* Co3Ni4Cu3 (P3m1), +1% biaxial strain in the (0001) plane: DFT (PBEsol) average DOS within approximately ±0.2 eV of the Fermi level 0.940 states/eV per atom, DOS spin polarization near EF -56.22 %, highest spin moment of any atom 1.771 μB, strain energy 2.801 meV per atom, mean biaxial stress (tension positive) 4.151 GPa
* TaCr2 (P63/mmc), at 15 GPa: DFT (PBEsol) (remark: without LO-TO splitting) highest-frequency Γ mode without LO–TO splitting 436 cm⁻¹
* ordered Si₀.₅Ge₀.₅ (No. 194): DFT (PBE) compression modulus 71 GPa
* Pt₂CoFe₉ (No. 10), shear strain of +1.2% between the [001] and [010] directions: DFT (PBEsol) magnetic moment per atom 2.22 μB per atom
* ordered HfS₁.₂₅Te₀.₇₅ (No. 6), uniaxial strain ∥ [010]: +1.5%: PBE+D3(BJ) calculated energy band gap 0.00 eV
* SnSi5C6 (P3m1), -1.5% uniaxial strain along [11-20]: DFT-LDA hole eff. mass (directional harmonic avg.) 0.615 m_e, strain energy 3.196 meV per atom, longitudinal stress in uniaxial tension (+) or compression (−) -6.282 GPa
* ordered In₀.₅Al₀.₅N (No. 156), same cell size and shape as GaAlN₂: DFT (PBEsol) (remark: without LO-TO splitting) highest-frequency Γ mode without LO–TO splitting 885 cm⁻¹
* InLiCs₂Cl₆ (No. 225): WC (remark: without LO-TO splitting) highest-frequency Γ mode without LO–TO splitting 276 cm⁻¹; vs experimental value: InLiCs2Cl6 (R-3m): highest zone-centre phonon 321 cm⁻¹ (powder, Raman)
* ordered In₀.₂Ga₀.₄Al₀.₄As (No. 119): DFT (PBEsol) length of lattice vector a 4.069 Å, c-axis length 28.78 Å, mass density 4.759 g/cm^3, mean nearest-neighbour distance 2.477 Å, shortest Ga nearest-neighbour distance 2.460 Å, longest Ga bond length in the first coordination shell 2.471 Å
* ordered Mg₀.₅Zn₀.₅Se (No. 186): r2SCAN meta-GGA V/N 24.4 Å^3/atom
* grattarolaite (Fe3PO7) (R3m): PBEsol+U (remark: not the ground state) highest spin moment of any atom 4.240 μB; vs experimental value: ordered moment 4.3 μB (rhombohedral, non-centrosymmetric, powder, for Fe)
* ordered Sn₀.₅Ge₀.₅O₂ (No. 14), -0.5% (001) biaxial strain: PET-OMat-S (machine-learned potential) V/N 11.1 Å^3/atom
* rock-salt tin monophosphide, uniaxial strain ∥ [001]: +4.5%: PET-MAD-S 1.6 (machine-learned potential) lowest optical phonon frequency at Γ (imaginary shown as negative) -161.1 cm⁻¹
* low cristobalite (silica): DFT (PBE) V/N 15.4 Å^3/atom; vs experimental value: volume 14.27 Å³/atom (296 K, diffraction)
* GeSiO4 (Cmmm), +1% uniaxial strain along [010]: rigid-ion Morse (force field) lowest optical phonon frequency at Γ (imaginary shown as negative) 184.1 cm⁻¹
* MoSTe (P-3m1): GW (G0W0@LDA) calculated energy band gap 0.57 eV